Benchmark for NaSn4(PO4)3 (R3c)

### Volume
| source | value | notes |
|---|---|---|
| expt. | 16.06 Å³/atom | 293 K, diffraction |
| r²SCAN+rVV10 | 15.46 Å³/atom | calculated |
| DFT-r2SCAN | 16.34 Å³/atom | calculated |

### Density
| source | value | notes |
|---|---|---|
| expt. | 4.099 g/cm³ | calculated from X-ray cell, X-ray diffraction |
| r²SCAN+rVV10 | 4.2 g/cm³ | calculated |
| DFT-r2SCAN | 3.98 g/cm³ | calculated |